We ran HSE03 on AlB$_{3}$N$_{4}$ (#44) and found that its calculated direct gap E$_{g}$,dir is 4.023 eV. We ran GGA-PBE on ordered Hf$_{0.25}$Zr$_{0.75}$O$_{2}$ (#25) (+1.6% biaxial (100) strain at constant perpendicular cell length) (remark: without LO-TO splitting) and found that its highest-frequency Γ mode without LO–TO splitting is 662 cm⁻¹. We ran GGA-PBEsol on a sheet of MoVS3Te (+2.4% biaxial strain in its plane) (remark: doubtful) and found that its E$_{vac}$ − E$_{F}$ is 5.88 eV. We ran GGA-PBE on ordered Mg$_{0.25}$Cd$_{0.25}$Zn$_{0.5}$O (#38) (uniaxial strain ε = -1% along [100]) and found that its elastic strain energy is 0.479 meV per atom and its longitudinal stress in uniaxial tension (+) or compression (−) is -1.060 GPa. When Y$_{3}$GaAl$_{4}$O$_{12}$ (#146) is calculated with SevenNet-l3i5 (machine-learned potential) (remark: without LO-TO splitting), the highest-frequency Γ mode without LO–TO splitting is 746 cm⁻¹. We ran SevenNet-l3i5 (machine-learned potential) on LaAlGa$_{2}$S$_{6}$ (#123) (remark: without LO-TO splitting) and found that its highest-frequency Γ mode without LO–TO splitting is 366 cm⁻¹. We ran DFT-LDA on HfWO$_{5}$ (#6) and found that its calculated direct gap E$_{g}$,dir is 0.715 eV. We ran SCAN on TaMnAl$_{10}$ (#149) and found that its calculated E$_{g}$ is 0.00 eV. We ran GGA-PBEsol on delafossite ScCuO2 (R-3m) (+0.75% shear strain between [11-20] and [1-100]) and found that its elastic strain energy is 0.155 meV per atom and its σ$_{shear}$ is 0.536 GPa. When Al2PAs (Pmn21) is calculated with PBEsol+D3(BJ), the ΔH$_{f}$ is -0.43 eV per atom. When Lu$_{3}$TaO$_{7}$ (#20) is calculated with r2SCAN+rVV10 (remark: doubtful: it includes the strain energy of another functional's geometry), the ΔH$_{f}$ is -3.76 eV per atom. We ran MACE-MPA-0 (machine-learned potential) on Ca$_{2}$BiTaO$_{6}$ (#87) (remark: without LO-TO splitting) and found that its highest-frequency Γ mode without LO–TO splitting is 778 cm⁻¹. When Hf3NbO8 (P-4m2) (+1.6% biaxial strain in the (110) plane) is calculated with PET-MAD-S 1.6 (machine-learned potential), the cell volume per atom is 11.2 A^3/atom. We ran SevenNet-l3i5 (machine-learned potential) on AlSb (#216) and found that its cell volume per atom is 30.3 A^3/atom. Experimentally, it has a volume of 28.86 Å³/atom (diffraction). We ran mBJ on Na$_{4}$PbO$_{4}$ (#2) (constrained to the Na$_{4}$SnO$_{4}$ lattice) and found that its calculated E$_{g}$ is 3.43 eV. When β-Li$_{3}$AsO$_{4}$ (+2.4% strain along [001], no Poisson relaxation) is calculated with GGA-PBEsol, the electron effective mass m* is 0.60 m₀. We ran GGA-PBE on Pb$_{2}$ZrNbO$_{6}$ (#225) ([110], [001] shear strain component = +0.75%) and found that its electronic density of states near the Fermi level (within about 0.2 eV) is 0.385 states/eV per atom, its elastic strain energy is -0.077 meV per atom and its σ$_{shear}$ is -0.002 GPa. We ran GGA-PBEsol on 2H-CuAlO$_{2}$ (#194) (under 15 GPa) and found that its dilatation ΔV/V is -7.162 %. We ran PBE+U on L21 TmAu$_{2}$In and found that its magnetic moment per atom is 0.26 μB/atom. When BiSbS$_{3}$ (#12) is calculated with HSE06@PBE, the calculated E$_{g}$ is 1.06 eV. When ZnGeN$_{2}$ (#166) is calculated with PET-OMat-S (machine-learned potential) (remark: without LO-TO splitting), the highest-frequency Γ mode without LO–TO splitting is 594 cm⁻¹. Measurements on ZnGeN2 (Pna21) find a highest zone-centre phonon of 785.9 cm⁻¹ (single crystal, polarized micro-Raman). When AgCrO$_{2}$ (#12) is calculated with GGA-PBE, the ⟨d$_{NN}$⟩ (Ag site, 6-fold coordination) is 2.690 Å. We ran MACE-MPA-0 (machine-learned potential) on Ag$_{5}$PdSn$_{2}$ (#25) and found that its arithmetic mean of the Voigt and Reuss shear moduli is 19.59 GPa, its Young's modulus (Voigt–Reuss–Hill average) is 53.87 GPa, its Poisson's ratio (Hill) is 0.375, its v$_{L}$ (polycrystal) is 3.177 km s⁻¹, its S-wave velocity of the polycrystalline material is 1.421 km s⁻¹ and its elastic Debye temperature θ$_{D}$ is 179.2 K. We ran GGA-PBEsol on Y2InN3 (P-3m1) and found that its electron effective mass m* is 0.41 m₀.